Calculated properties

[MEAM (force field)] Pt3Cu4 (#160), biaxially strained by -2% in the (0001) plane: volume = 13.4 Å³ per atom
[r2SCAN meta-GGA] HgSe (#160): volume = 29.7 Å³ per atom; vs experiment: HgSe (F-43m): volume = 28.07 Å³/atom (diffraction)